[DFT-PBEsol] KO3 (potassium ozonide) (I4/mcm, #140), compare: mixture: PBEsol equilibrium volume = 16.44 Å³/atom, PBEsol formation energy = -0.687 eV atom⁻¹, maximum local magnetic moment (PBEsol) = 0.27 Bohr magnetons [experiment: volume 16.64 Å³/atom (253 K, diffraction), formation enthalpy -260.2 kJ/mol, or -0.6742 eV/atom (298 K)]
[DFT-PBEsol] BaMo3O3N2 (P-4m2, #115), compare: mixture: PBEsol equilibrium volume = 12.21 Å³/atom, PBEsol formation energy = -1.617 eV atom⁻¹, maximum local magnetic moment (PBEsol) = 0.00 Bohr magnetons
[DFT-PBEsol] Pb2MoO5 (C2/m), compare: mixture: PBEsol equilibrium volume = 17.26 Å³/atom, PBEsol formation energy = -1.661 eV atom⁻¹ [experiment: volume 16.98 Å³/atom (diffraction), formation enthalpy -1274 kJ/mol, or -1.651 eV/atom (298.15 K, solution calorimetry)]
[DFT-PBEsol] BaBe(OH)4 (I4cm, #108), compare: mixture: PBEsol equilibrium volume = 9.68 Å³/atom, PBEsol formation energy = -1.808 eV atom⁻¹
[DFT-PBEsol] Rb2NiMnBr6 (Fm-3m, #225), compare: mixture: PBEsol equilibrium volume = 26.82 Å³/atom, PBEsol formation energy = -1.009 eV atom⁻¹, maximum local magnetic moment (PBEsol) = 4.02 Bohr magnetons
[DFT-PBEsol] LaPt4Cd (F-43m, #216), compare: mixture: PBEsol equilibrium volume = 18.37 Å³/atom, PBEsol formation energy = -0.804 eV atom⁻¹
[DFT-PBEsol] K4CrSe2Cl3 (R-3m, #166), compare: mixture: PBEsol equilibrium volume = 26.20 Å³/atom, PBEsol formation energy = -1.470 eV atom⁻¹, maximum local magnetic moment (PBEsol) = 2.98 Bohr magnetons
[DFT-PBEsol] LaPtSb (P63mc, #186), compare: elements: PBEsol equilibrium volume = 24.47 Å³/atom, PBEsol formation energy = -1.174 eV atom⁻¹
[DFT-PBEsol] Li2GeO3 (lithium metagermanate) (Cmc21, #36), compare: structure: PBEsol equilibrium volume = 10.61 Å³/atom, PBEsol formation energy = -2.015 eV atom⁻¹ [experiment: volume 10.66 Å³/atom (diffraction)]
[DFT-PBEsol] LaAuGe (P63mc, #186), compare: elements: PBEsol equilibrium volume = 22.96 Å³/atom, PBEsol formation energy = -0.903 eV atom⁻¹ [experiment: volume 23.45 Å³/atom (diffraction)]
[DFT-PBEsol] Ca2NF (calcium nitride fluoride) (I41/amd, #141), compare: mixture: PBEsol equilibrium volume = 15.01 Å³/atom, PBEsol formation energy = -2.109 eV atom⁻¹
[DFT-PBEsol] Rb2PdC2 (P-3m1, #164), compare: mixture: PBEsol equilibrium volume = 25.79 Å³/atom, PBEsol formation energy = 0.079 eV atom⁻¹ [experiment: volume 26.30 Å³/atom (diffraction)]
[DFT-PBEsol] WCoP (Pnma, #62), compare: mixture: PBEsol equilibrium volume = 11.85 Å³/atom, PBEsol formation energy = -0.559 eV atom⁻¹
[DFT-PBEsol] BaBiAlS4 (P21/c, #14), compare: mixture: PBEsol equilibrium volume = 25.04 Å³/atom, PBEsol formation energy = -1.187 eV atom⁻¹
[DFT-PBEsol] RbScSiO4 (I-4, #82), compare: mixture: PBEsol equilibrium volume = 18.79 Å³/atom, PBEsol formation energy = -2.927 eV atom⁻¹
[DFT-PBEsol] LaPtCd2 (Cmcm, #63), compare: mixture: PBEsol equilibrium volume = 22.53 Å³/atom, PBEsol formation energy = -0.674 eV atom⁻¹